First-principles data

With PET-MAD-S 1.6 (machine-learned potential), we obtain for Tl3Al (P-6m2) (at 2 GPa) a volume of 25.7 Å³ per atom. Measurements on unstrained GaAs (F-43m) find a volume of 22.59 Å³/atom (diffraction). With RPBE, we obtain for zinc-blende GaAs (#216) (under uniaxial strain of -3% in the [001] direction) a volume of 24.2 Å³ per atom. Calculations on Cd3ZnTe4 (P-43m) with DFT-PBE yield a volume of 34.6 Å³ per atom. Calculations on CdZnSeTe (#160) with PET-OMAD-S (machine-learned potential) yield a volume of 22.5 Å³ per atom. With SevenNet-0 (machine-learned potential), we obtain for CdInGaO$_{4}$ (#74) (biaxially strained by -2.25% in the (100) plane) a volume of 12.9 Å³ per atom. Calculations on TiWCo$_{3}$Al$_{3}$ (#166) with MACE-MPA-0 (machine-learned potential) yield a volume of 13.2 Å³ per atom. Calculations on ordered Ge$_{0.5}$Sn$_{0.5}$O$_{2}$ (#186) with DFT-r2SCAN yield a volume of 24.4 Å³ per atom. In the lab, CdTe (F-43m) shows a volume of 34.01 Å³/atom (diffraction). Calculations on wurtzite CdTe (P63mc) with DFT-PBE yield a volume of 36.3 Å³ per atom.